Calculated properties

DFT (PBEsol) gives ordered Mg3As1.5P0.5 (R-3m, rhombohedral) a S-wave velocity of the polycrystalline material of 3.444 km s⁻¹ and a Debye temperature (elastic) of 400.4 K.
r2SCAN meta-GGA gives the Ni2S2Tl (101) surface (I4/mmm, tetragonal) (3.6 Å thick film) an electronic density of states near the Fermi level (within about 0.2 eV) of 0.612 states/eV per atom.
DFT (PBEsol) gives a neutral Ag vacancy (6-fold site) in BaAg5 (P6/mmm) (36-atom cell, Ag-rich) a defect formation enthalpy ΔH_f of 0.54 eV.
DFT (PBE) predicts that Sn3Bi2 (P-3m1) has a lattice constant a of 5.301 Å, a c of 6.981 Å, a crystal density of 7.567 g/cm³, a mean nearest-neighbour distance of 3.219 Å and a shortest interatomic contact of 3.174 Å.
DFT (PBE) gives Cs4I12PbSn3 (I4/m, tetragonal) an electron band mass of 0.15 m₀.
DFT (PBE) predicts that the point defect Al_{Si} (4-fold site) in cubic N4Si3 (on 1 of 12 sublattice sites) has a lattice constant a of 7.831 Å, an average distance from the dopant site to its 4 nearest neighbors of 1.873 Å and a per-atom volume change ΔV/V_0 of 1.667 %.
SevenNet-0 (machine-learned potential) gives As2CoMn (Pmn2_1, orthorhombic) a cell volume per atom of 13.8 A^3/atom.
LDA+U predicts that Ba2O6SbV (Pm, monoclinic) has an electronic density of states near the Fermi level (within about 0.4 eV) of 0.110 states/eV per atom, a degree of spin polarisation around E_F of 58.84 % and a largest atomic spin magnetic moment of 0.766 Bohr magnetons.
DFT (PBE) predicts that the point defect Va_{Si}⁰ in O2Si (Ima2, orthorhombic) (48 atoms/cell) has a total spin magnetic moment of the cell of 4 Bohr magnetons and a largest atomic spin magnetic moment of 0.878 Bohr magnetons.
HSE06@PBE predicts that the AlN (11-20) surface (7.8 Å thick film) has an electron affinity (EA) of 2.57 eV. In the lab, AlN (wurtzite, P63mc) shows an electron affinity of 1.9 eV (298 K).
r2SCAN+D3(BJ)-ATM predicts that CNb4P3 (P3m1, trigonal) has an electronic density of states near the Fermi level (within about 0.4 eV) of 0.460 states/eV per atom.
r2SCAN+rVV10 predicts that the point defect Va_{Cd}⁰ in chalcopyrite As2CdGe (32 atoms per supercell, pure elements as reference) (remark: doubtful: it includes the strain energy of another functional's geometry) has a defect formation enthalpy ΔH_f of 2.38 eV.
r2SCAN meta-GGA gives the point defect Cu_{Zr} in ordered Hf0.5Zr0.5O2 (I4_1/a, tetragonal) (on 1 of 4 sublattice sites) a ΔE_sub of 11.97 eV.
DFT (PBE) gives the Ag2BaSe4Sn (001) surface (I222, orthorhombic) (4.3 Å thick film) a theoretical electronic band gap of 1.54 eV. As measured, bulk Ag2BaSe4Sn (I222) has a band gap of 1.42 eV (298 K, diffuse reflectance).
r2SCAN+D3(BJ) gives a sheet of BiSbSeTe2 (R3m, rhombohedral) (layer number N = 1) (remark: doubtful) an electron affinity (EA) of 4.10 eV.
DFT (PBE) gives the AlInO3 (11-20) surface (R3c, rhombohedral) (10.4 Å thick film) an E_vac − E_VBM of 6.59 eV.
DFT (PBE) gives the point defect Sn_{As} in AlAsGaP (I2_12_12_1, orthorhombic) (on 1 of 8 sublattice sites) a lattice constant a of 5.632 Å, a cell parameter along the b axis of 5.632 Å, a c of 11.38 Å, an average distance from the dopant site to its 4 nearest neighbors of 2.628 Å and a per-atom volume change ΔV/V_0 of 1.665 %.
WC predicts that the point defect Cr_{Sn} in Cu2S4SnZn (I-4, tetragonal) (on 1 of 4 sublattice sites) has a total spin magnetic moment of the cell of 2 Bohr magnetons and a largest atomic spin magnetic moment of 2.017 Bohr magnetons.
DFT (PBE) gives a sheet of Mo2Se3Te3W a max. Γ phonon freq. (computed cell) of 306.8 cm-1.
PET-OMAD-S (machine-learned potential) predicts that the (11-20) face of gray antimony (Sb) (8.8 Å thick film) has a surface energy γ of 0.38 J/m^2.
PET-OMAD-S+D3(BJ) (machine-learned potential) predicts that the (11-20) surface of MgZnSSe (R3m) (4.0 Å film) has a surface energy γ of 0.59 J/m^2.
r2SCAN meta-GGA predicts that ordered GaP0.5Sb0.5 (Pm, monoclinic) has a cell volume per atom of 24.2 A^3/atom.
SevenNet-0 (machine-learned potential) predicts that ordered Ta0.75Nb0.25N (C2, monoclinic) has a K_0 of 331 GPa.
r2SCAN meta-GGA gives the GaLi2PTe (110) surface (P4/mmm, tetragonal) (7.7 Å thick film) a work function of 4.67 eV.